Simulation summary

1. trigonal BaGaGeH (P3m1): r²SCAN+rVV10 average volume per atom 21 Å3/atom
2. rhombohedral Al3Ni4Si (R3): DFT (r2SCAN) average volume per atom 12 Å3/atom
3. Ca3AsN (Pnma): r²SCAN+rVV10 average volume per atom 21 Å3/atom [experiment: volume 21.59 Å³/atom (diffraction)]
4. orthorhombic AlInS3 (Pnnm): r²SCAN+rVV10 average volume per atom 22 Å3/atom
5. B19 PtV, nonmagnetic calculation: r²SCAN+rVV10 average volume per atom 14 Å3/atom [experiment: PtV (P4/mmm): volume 14.08 Å³/atom (diffraction)]
6. KAcO2 (R-3m): DFT (r2SCAN) average volume per atom 20 Å3/atom
7. LuPtSn (F-43m): r²SCAN+rVV10 average volume per atom 23 Å3/atom
8. Te2At (P4/nmm): r²SCAN+rVV10 average volume per atom 38 Å3/atom
9. Hf2Cd (I4/mmm), no spin: r²SCAN+rVV10 average volume per atom 21 Å3/atom
10. orthorhombic F2Mg (Pnma): DFT (r2SCAN) average volume per atom 12 Å3/atom [experiment: F2Mg (P42/mnm): volume 10.87 Å³/atom (diffraction)]
11. TiS2 (P63mc): r²SCAN+D4 average volume per atom 20 Å3/atom [experiment: TiS2 (C2/m): volume 39.12 Å³/atom (diffraction)]
12. La2Co2Ga (C2/c): DFT (r2SCAN) average volume per atom 20 Å3/atom
13. rhombohedral AuISr (R-3m): vdW-DF-cx average volume per atom 35 Å3/atom
14. rhombohedral O7PbV2 (R-3): r²SCAN+U average volume per atom 18 Å3/atom
15. orthorhombic Mg2Ni2Pu (Pmmn): DFT (r2SCAN) average volume per atom 19 Å3/atom
16. monoclinic GaS3Tl3 (P21/c): optB86b-vdW average volume per atom 27 Å3/atom
17. monoclinic F5RbSn2 (P21/m): r²SCAN+rVV10 average volume per atom 19 Å3/atom
18. monoclinic NNaO4Rb2 (P21/m): DFT (r2SCAN) average volume per atom 15 Å3/atom
19. orthorhombic Sb2Zr (Pnma): DFT (PBEsol) average volume per atom 23 Å3/atom [experiment: Sb2Zr (Pnnm): volume 24.13 Å³/atom (diffraction)]
20. full-Heusler Pd2SnY: DFT (r2SCAN) average volume per atom 19 Å3/atom [experiment: volume 18.81 Å³/atom (diffraction)]
21. tetragonal Ga2MgS4 (I-4): DFT (r2SCAN) average volume per atom 22 Å3/atom [experiment: Ga2MgS4 (C2/c): volume 20.81 Å³/atom (diffraction)]
22. CoBe (Pm-3m): DFT (r2SCAN) average volume per atom 9 Å3/atom [experiment: volume 8.85 Å³/atom (diffraction)]
23. orthorhombic Cs5GdO4 (Cmc21): DFT (r2SCAN) average volume per atom 30 Å3/atom
24. monoclinic AgF4NbO (C2): r²SCAN+rVV10 average volume per atom 14 Å3/atom
25. PdCu3 (Fm-3m): DFT (PBE) average volume per atom 13 Å3/atom [experiment: PdCu3 (P4/mmm): volume 12.50 Å³/atom (diffraction)]
26. tetragonal Au2Hf4NaTc3 (P4/mmm): DFT (r2SCAN) average volume per atom 19 Å3/atom
27. rhombohedral KS2Zr (R-3m): DFT (PBE) average volume per atom 23 Å3/atom
28. CsPt4Zn2 (P4/mmm): DFT (PBE) average volume per atom 21 Å3/atom
29. orthorhombic BaBi4Th (Cmcm): r²SCAN+rVV10 average volume per atom 34 Å3/atom
30. Mo6PbSe8 Chevrel phase: r²SCAN+rVV10 average volume per atom 21 Å3/atom
31. RbSnBr3 (Pna21): r²SCAN+rVV10 average volume per atom 36 Å3/atom
32. triclinic Al5B11Be4O28 (P1): DFT (r2SCAN) average volume per atom 8 Å3/atom